How well do first-principles methods describe C10H14Cu2I2N4Se2 (P21/c)?

### Volume
| source | value | notes |
|---|---|---|
| r2SCAN+rVV10 | 11.7 Å³/atom | calculated |
| measured | 12.27 Å³/atom | 298 K, diffraction |